Computed values

In$_2$Ga$_2$Se$_3$Te (Pm, no. 6) / DFT (LDA) (remark: doubtful: it includes the strain energy of another functional's geometry) / E$_f$ -0.42 eV/atom
hcp Au / EAM (force field) / volume per atom 17.0 Å^3/atom; vs observed: volume = 17.77 Å³/atom (diffraction)
AgTaO$_3$(11$\bar{2}$0) slab (R$\bar{3}$c, no. 167), 11.0 Å film / DFT-PBEsol / surface energy per unit area 0.91 J/m²
SiP, neutral Si-on-P antisite (site 3 of 3) in a sheet, 36-atom cell / DFT-PBEsol / theoretical maximum gap around the Fermi energy 0.976 eV / theoretical energy gap between occupied and unoccupied states 0.335 eV